DFT results

According to DFT (PBEsol), BaCuO₄Ti (space group I4mm, tetragonal) (8 GPa) has a unit-cell edge length a of 3.667 Å, a c lattice constant of 12.38 Å, a ρ_calc of 6.237 g/cc, an average nearest-neighbor distance ⟨dNN⟩ of 2.012 Å and an average of the 4 shortest interatomic distances from the Ti site of 2.004 Å.
According to DFT (PBE), O₂V(B) ((100) in-plane biaxial strain of -1%) has a unit-cell edge length a of 12.10 Å, a length of lattice vector b of 3.676 Å, a c lattice constant of 6.369 Å, a ρ_calc of 4.056 g/cc, an average nearest-neighbor distance ⟨dNN⟩ of 1.807 Å and a minimum first-shell distance around O of 1.694 Å. As measured, VO2 (C2/m) has a = 12.03, b = 3.69, c = 6.42 Å (powder, on the paper's own axes). As measured, unstrained VO2 (VO2(B), C2/m) has a density of 4.05 g/cm³.
At the PBE+U level, EuZnGe (space group P63/mmc) shows a unit-cell edge length a of 4.326 Å and a c lattice constant of 18.10 Å.
At the DFT (PBEsol) level, C₂SiV (space group P3m1, trigonal) shows a unit-cell edge length a of 3.107 Å, a c lattice constant of 10.34 Å, a ρ_calc of 3.959 g/cc and an average nearest-neighbor distance ⟨dNN⟩ of 1.897 Å.
At the PBE+U level, KCdFeF6 (space group Imma) shows a unit-cell edge length a of 7.493 Å, a length of lattice vector b of 7.736 Å and a c lattice constant of 10.62 Å.
According to DFT (PBE), GeHfO₈SiZr (space group I4̄m2, tetragonal) (-1.5% axial strain in the [110] direction) has a unit-cell edge length a of 6.682 Å, a c lattice constant of 6.174 Å, a ρ_calc of 6.007 g/cc, an average nearest-neighbor distance ⟨dNN⟩ of 1.772 Å, a minimum first-shell distance around O of 1.648 Å and a longest O–neighbour distance in the first coordination sphere of 1.752 Å.
At the DFT (PBE) level, N₂TaW (space group P3m1, trigonal) shows a unit-cell edge length a of 3.064 Å, a c lattice constant of 6.202 Å, a ρ_calc of 12.94 g/cc, an average nearest-neighbor distance ⟨dNN⟩ of 1.978 Å, a minimum first-shell distance around W of 1.963 Å and a longest W–neighbour distance in the first coordination sphere of 2.101 Å.
At the PBE+U level, Cd₈Gd₃Ir₄ (space group Fm3̄m, cubic) shows a unit-cell edge length a of 13.58 Å.
At the DFT (PBEsol) level, MoSi₈Ti₃ (space group C222, orthorhombic) shows a unit-cell edge length a of 4.721 Å, a length of lattice vector b of 8.158 Å, a c lattice constant of 8.488 Å, a ρ_calc of 4.716 g/cc, an average nearest-neighbor distance ⟨dNN⟩ of 2.508 Å and a minimum first-shell distance around Si of 2.494 Å.
At the PBE+U level, FeLa₂O₆V (space group P2₁/c, monoclinic) shows a unit-cell edge length a of 5.574 Å, a length of lattice vector b of 5.679 Å, a c lattice constant of 9.690 Å and a β angle of the conventional unit cell of 125.1 degrees.
At the DFT (PBE) level, F₁₀FeGa₂Mn (space group C2/m, monoclinic) ((001) in-plane biaxial strain of +3%) shows a unit-cell edge length a of 10.37 Å, a length of lattice vector b of 3.901 Å, a c lattice constant of 9.706 Å, a ρ_calc of 3.791 g/cc, an average nearest-neighbor distance ⟨dNN⟩ of 1.921 Å and a minimum first-shell distance around Fe of 1.916 Å.
At the DFT (PBEsol) level, GaHfZn₂ (space group P4/mmm, tetragonal) shows a unit-cell edge length a of 3.936 Å, a c lattice constant of 4.059 Å, a ρ_calc of 10.01 g/cc and an average nearest-neighbor distance ⟨dNN⟩ of 2.783 Å.
At the DFT (PBEsol) level, ScGa2Al2N5 (space group R3m) (at 10 GPa) shows a unit-cell edge length a of 3.134 Å, a c lattice constant of 38.78 Å, a ρ_calc of 4.656 g/cc, an average nearest-neighbor distance ⟨dNN⟩ of 1.902 Å, a minimum first-shell distance around N of 1.862 Å and a longest N–neighbour distance in the first coordination sphere of 2.081 Å.
According to DFT (PBE), Mn₉Sb₈Zn₇ (space group Fm3̄m, cubic) has a unit-cell edge length a of 11.95 Å.
At the DFT (PBEsol) level, LaO₆Ti₂Y (space group P4/mmm, tetragonal) shows a unit-cell edge length a of 3.875 Å, a c lattice constant of 7.740 Å, a ρ_calc of 5.993 g/cc and an average nearest-neighbor distance ⟨dNN⟩ of 2.088 Å.
According to DFT (PBE), WC-type NTa has a unit-cell edge length a of 2.950 Å, a c lattice constant of 2.898 Å, a ρ_calc of 14.82 g/cc, an average nearest-neighbor distance ⟨dNN⟩ of 2.236 Å, a minimum first-shell distance around Ta of 2.236 Å and a longest Ta–neighbour distance in the first coordination sphere of 2.236 Å. Experiment gives it a = 2.936, c = 2.886 Å (WC type). Experiment gives NTa (phase not stated) a density of 13.7 g/cm³ (bulk).
According to r2SCAN meta-GGA, Au₃Pd₃Sn₂ (space group Pmm2, orthorhombic) ((001) in-plane biaxial strain of -1.6%) has a unit-cell edge length a of 4.620 Å, a length of lattice vector b of 5.862 Å, a c lattice constant of 5.121 Å, a ρ_calc of 13.74 g/cc, an average nearest-neighbor distance ⟨dNN⟩ of 2.826 Å and a minimum first-shell distance around Pd of 2.784 Å.
According to DFT-LDA, ordered Ge₀.₇₅Si₀.₂₅ (space group P3̄m1, trigonal) has a unit-cell edge length a of 3.925 Å, a c lattice constant of 12.94 Å, a ρ_calc of 4.732 g/cc, an average nearest-neighbor distance ⟨dNN⟩ of 2.402 Å, a minimum first-shell distance around Ge of 2.396 Å and a longest Ge–neighbour distance in the first coordination sphere of 2.448 Å.
At the DFT (PBE) level, Cu₆MoZr (space group Pmm2, orthorhombic) shows a unit-cell edge length a of 4.319 Å, a length of lattice vector b of 5.759 Å, a c lattice constant of 4.425 Å, a ρ_calc of 8.574 g/cc and an average nearest-neighbor distance ⟨dNN⟩ of 2.576 Å.
At the DFT (PBEsol) level, Hg₄Sb (space group R3̄m, rhombohedral) (3 GPa) shows a unit-cell edge length a of 3.292 Å, a c lattice constant of 36.54 Å, a ρ_calc of 13.42 g/cc, an average nearest-neighbor distance ⟨dNN⟩ of 3.060 Å, a minimum first-shell distance around Sb of 3.179 Å and a longest Sb–neighbour distance in the first coordination sphere of 3.292 Å.
At the r2SCAN meta-GGA level, Na₂O₅Si₂ (space group Ccc2, orthorhombic) ((001) in-plane biaxial strain of +1%) shows a unit-cell edge length a of 6.463 Å, a length of lattice vector b of 15.72 Å, a c lattice constant of 4.911 Å, a ρ_calc of 2.425 g/cc, an average nearest-neighbor distance ⟨dNN⟩ of 1.769 Å and a minimum first-shell distance around O of 1.591 Å. As measured, unstrained Na2O5Si2 (monoclinic, P21/c) has a density of 2.6 g/cm³.
According to PBE+U, Ca₅Co₃Ge₄O₁₆ (space group P1̄, triclinic) has a unit-cell edge length a of 5.116 Å, a length of lattice vector b of 6.539 Å and a c lattice constant of 11.42 Å.
At the DFT-LDA level, Br₂CsF (space group P4/mmm, tetragonal) shows a unit-cell edge length a of 4.094 Å, a c lattice constant of 7.125 Å, a ρ_calc of 4.335 g/cc and an average nearest-neighbor distance ⟨dNN⟩ of 2.502 Å.
At the DFT (PBE) level, ScAlN2 (space group P3m1) shows a unit-cell edge length a of 3.344 Å, a c lattice constant of 5.186 Å, a ρ_calc of 3.305 g/cc, an average nearest-neighbor distance ⟨dNN⟩ of 1.955 Å and a d_min(Al–any atom) of 1.897 Å.
According to r2SCAN meta-GGA, Bi₅Ga₆Sb (space group Pmm2, orthorhombic) (+0.8% axial strain in the [100] direction) has a unit-cell edge length a of 4.503 Å, a length of lattice vector b of 13.45 Å, a c lattice constant of 6.264 Å, a ρ_calc of 6.939 g/cc, an average nearest-neighbor distance ⟨dNN⟩ of 2.724 Å and a minimum first-shell distance around Bi of 2.743 Å.
According to DFT (PBE), Ag₂CuSn (space group Pmm2, orthorhombic) (10 GPa) has a unit-cell edge length a of 4.580 Å, a length of lattice vector b of 5.801 Å, a c lattice constant of 4.925 Å, a ρ_calc of 10.10 g/cc, an average nearest-neighbor distance ⟨dNN⟩ of 2.800 Å and a minimum first-shell distance around Ag of 2.783 Å.
At the DFT (PBEsol) level, SrTiO3 (space group P4mm) (at 20 GPa) shows a unit-cell edge length a of 3.782 Å, a c lattice constant of 3.782 Å, a ρ_calc of 5.632 g/cc, an average nearest-neighbor distance ⟨dNN⟩ of 2.048 Å, a minimum first-shell distance around Sr of 2.674 Å and a longest Sr–neighbour distance in the first coordination sphere of 2.674 Å. Experiment gives SrTiO3 (isometric, Pm-3m) at ambient pressure a density of 5.13 g/cm³ (single crystal).
At the DFT-LDA level, AlHfN₃Ti₃ (space group P3̄m1, trigonal) (+1.2% axial strain in the [0001] direction) shows a unit-cell edge length a of 2.987 Å, a c lattice constant of 23.78 Å, a ρ_calc of 7.068 g/cc, an average nearest-neighbor distance ⟨dNN⟩ of 2.185 Å, a minimum first-shell distance around Ti of 2.050 Å and a longest Ti–neighbour distance in the first coordination sphere of 2.123 Å.
According to DFT-LDA, Ga₂S₃ (space group Imm2, orthorhombic) (2 GPa) has a unit-cell edge length a of 3.576 Å, a length of lattice vector b of 10.73 Å, a c lattice constant of 5.088 Å, a ρ_calc of 4.008 g/cc, an average nearest-neighbor distance ⟨dNN⟩ of 2.222 Å and a minimum first-shell distance around S of 2.184 Å. In the lab, Ga2S3 (Cc) at ambient pressure shows a density of 3.65 g/cm³ (298 K).
According to DFT (PBEsol), HgRu₂Si (space group P4/mmm, tetragonal) has a unit-cell edge length a of 2.924 Å, a c lattice constant of 6.781 Å, a ρ_calc of 12.34 g/cc, an average nearest-neighbor distance ⟨dNN⟩ of 2.581 Å, a minimum first-shell distance around Si of 2.475 Å and a longest Si–neighbour distance in the first coordination sphere of 2.475 Å.
At the PBE+D3(BJ) level, In3GaSe4 (space group P3m1) shows a unit-cell edge length a of 3.955 Å, a c lattice constant of 16.55 Å, a ρ_calc of 5.408 g/cc and an average nearest-neighbor distance ⟨dNN⟩ of 2.612 Å.
At the r2SCAN meta-GGA level, Mg2CdZn2O5 (space group R3m) (-1.5% uniaxial strain along [0001]) shows a unit-cell edge length a of 3.292 Å, a c lattice constant of 40.19 Å, a ρ_calc of 4.909 g/cc, an average nearest-neighbor distance ⟨dNN⟩ of 1.974 Å, a minimum first-shell distance around O of 1.939 Å and a longest O–neighbour distance in the first coordination sphere of 2.203 Å.